Simulation summary

SrLiBi in P63/mmc was studied in optB88-vdW, where its lowest zone-centre optic mode frequency (negative when imaginary) equals 46.28 cm⁻¹. Within rev-vdW-DF2, ZnTi<sub>2</sub>Ge in I4/mmm, No. 139 is found to have a mean density of states in a window of roughly ±0.2 eV centred on E<sub>F</sub> of 0.716 states/eV per atom and a mean Fermi speed of 3.402 10⁵ m/s. NiSrF<sub>6</sub> in R-3m, No. 166 (under biaxial strain of -4.5% in the (11-20) plane) was studied in DFT-PBEsol, where its cell volume per atom equals 11.6 Å3/atom. As measured, unstrained NiSrF6 (R-3m) has a volume of 12.02 Å³/atom (diffraction). AuAgSr<sub>2</sub>AsPO<sub>8</sub> in Amm2, No. 38 was studied in DFT-PBEsol, where its theoretical band-gap energy equals 1.07 eV. AuSrAs in P-6m2, No. 187 was studied in SCAN (remark: doubtful: it includes the strain energy of another functional's geometry), where its formation enthalpy equals -1.13 eV/atom. Zn3S2Se in P3m1 (+3% biaxial strain in the (0001) plane) was studied in Stillinger-Weber (force field), where its cell volume per atom equals 21.6 Å3/atom. KScTe2 in R-3m was studied in DFT (r2SCAN), where its cell volume per atom equals 32.6 Å3/atom. Within PET-OMAD-S (machine-learned potential), ZnCd<sub>5</sub>SeS<sub>3</sub>Te<sub>2</sub> in Cm, No. 8 (under biaxial strain of -3% in the (010) plane) is found to have a lowest zone-centre optic mode frequency (negative when imaginary) of 30.38 cm⁻¹.